First-principles data

Calculations on Cs5SbS4 (#8) with r2SCAN+rVV10 yield a density of 3.08 g/cm³ and a cohesive energy of 2.97 eV/atom.
Calculations on quadruple perovskite SrCu3Fe4O12 (#204) with r²SCAN yield a volume of 9.7 Å³/atom.
With r²SCAN, we obtain for Li2CdGe (Pmmn) a net moment of 0.00 μB/atom.
Calculations on BaI2 (Fm-3m) with r2SCANh yield an energy of formation of -2.13 eV/atom. Experimentally, BaI2 (Pnma) has a formation enthalpy of -605 kJ/mol (298 K).
Calculations on matlockite-type SrBrF (P4/nmm) with PBE0 yield a volume of 22.1 Å³/atom.
With r²SCAN, we obtain for LiCuO (F-43m) a theoretical band gap of 0.00 eV.
With r2SCAN+rVV10, we obtain for PbTa2S2 (#164) a net moment of 0.00 μB/atom.
Calculations on ZnRh2Te4 (#12) (spin-restricted) with r²SCAN yield an energy of formation of -0.40 eV/atom.
With r²SCAN, we obtain for Mn3PtN antiperovskite a shear modulus of 86.4 GPa and a Young's modulus of 215 GPa.
Calculations on Li5Cu9S9 (#160) with PBEsol yield a density of 4.14 g/cm³ and a states at Fermi level of 0.47 per eV per atom.
Calculations on SmAcAl (#62) with the Hubbard-I limit (on PBEsol, with multiplets scaled to measurement) yield a height of the empty 4f level above the Fermi level of 0.50 eV and a valence of the lanthanide in the Hubbard-I limit of 3.
Calculations on TlHgF2 (#129) with r2SCAN+rVV10 yield a net moment of 0.00 μB/atom.